Calculated properties

crystal, symmetry, functional, result, measured
SrZnCo(PO4)2, P-1, hybrid DFT (HSE06), max abs(m) in Co atomic spheres 2.61 Bohr magnetons, -
Ag2CuAuF6, P-1, hybrid DFT (HSE06), max abs(m) in Cu atomic spheres 0.80 Bohr magnetons; max abs(m) in Au atomic spheres 0.58 Bohr magnetons, -
AgCrO4, P21/c, hybrid DFT (HSE06), max abs(m) in Ag atomic spheres 0.49 Bohr magnetons, -
Ti2Te3, R-3, hybrid DFT (HSE06), max abs(m) in Ti atomic spheres 0.88 Bohr magnetons, -
Mo17O47, P1, hybrid DFT (HSE06), max abs(m) in Mo atomic spheres 0.87 Bohr magnetons, -
IrO2, Pa-3, hybrid DFT (HSE06), max abs(m) in Ir atomic spheres 0.44 Bohr magnetons; max abs(m) in O atomic spheres 0.20 Bohr magnetons, -
Ba2CuO2F2, I4/mmm, hybrid DFT (HSE06), max abs(m) in Cu atomic spheres 0.64 Bohr magnetons, -
MgV2O4, Cm, hybrid DFT (HSE06), max abs(m) in V atomic spheres 1.51 Bohr magnetons, "MgV2O4 (tetragonally distorted spinel, I-4m2): ordered moment = 0.47 μB (for V, neutron diffraction)"
Cu2FeV3(PO4)6, P1, hybrid DFT (HSE06), max abs(m) in Fe atomic spheres 4.05 Bohr magnetons; max abs(m) in V atomic spheres 1.25 Bohr magnetons; max abs(m) in Cu atomic spheres 0.81 Bohr magnetons, -
KAgFe2Br8, P-3, hybrid DFT (HSE06), max abs(m) in Fe atomic spheres 3.91 Bohr magnetons; max abs(m) in Br atomic spheres 0.14 Bohr magnetons, -
CrSbO4, I-4m2, hybrid DFT (HSE06), max abs(m) in Cr atomic spheres 2.47 Bohr magnetons, -
BaCeI2Br2, C2/c, hybrid DFT (HSE06), max abs(m) in Ce atomic spheres 1.14 Bohr magnetons, -
BiNiO3, P21/m, hybrid DFT (HSE06), max abs(m) in Ni atomic spheres 1.68 Bohr magnetons, "BiNiO3 (P-1): ordered moment = 1.76 μB (for Ni, 5 K, neutron powder diffraction)"
Sr2CrF8, C2/m, hybrid DFT (HSE06), max abs(m) in Cr atomic spheres 1.61 Bohr magnetons, -
NaMnBr3, R-3, hybrid DFT (HSE06), max abs(m) in Mn atomic spheres 4.56 Bohr magnetons, -
K2CuH2F8, P21/c, hybrid DFT (HSE06), max abs(m) in Cu atomic spheres 0.58 Bohr magnetons; max abs(m) in F atomic spheres 0.16 Bohr magnetons, -
KTl2WCl8, P2/m, hybrid DFT (HSE06), max abs(m) in W atomic spheres 0.62 Bohr magnetons, -
CsNiRuBr6, P312, hybrid DFT (HSE06), max abs(m) in Ni atomic spheres 1.65 Bohr magnetons; max abs(m) in Ru atomic spheres 0.79 Bohr magnetons, -
Ca2TiMoO6, P21/c, hybrid DFT (HSE06), max abs(m) in Mo atomic spheres 1.03 Bohr magnetons, -
TlUF6, Fm-3m, hybrid DFT (HSE06), max abs(m) in U atomic spheres 0.87 Bohr magnetons, -
RaMnOsO6, C2, hybrid DFT (HSE06), max abs(m) in Mn atomic spheres 2.58 Bohr magnetons; max abs(m) in Os atomic spheres 0.85 Bohr magnetons; max abs(m) in O atomic spheres 0.12 Bohr magnetons, -
FrCrF6, C2/m, hybrid DFT (HSE06), max abs(m) in Cr atomic spheres 0.85 Bohr magnetons, -
Ba5Ca2Nb3O15, I4/m, hybrid DFT (HSE06), max abs(m) in O atomic spheres 0.21 Bohr magnetons, -
NaTl2Ni2F7, I4/mmm, hybrid DFT (HSE06), max abs(m) in Ni atomic spheres 1.74 Bohr magnetons, -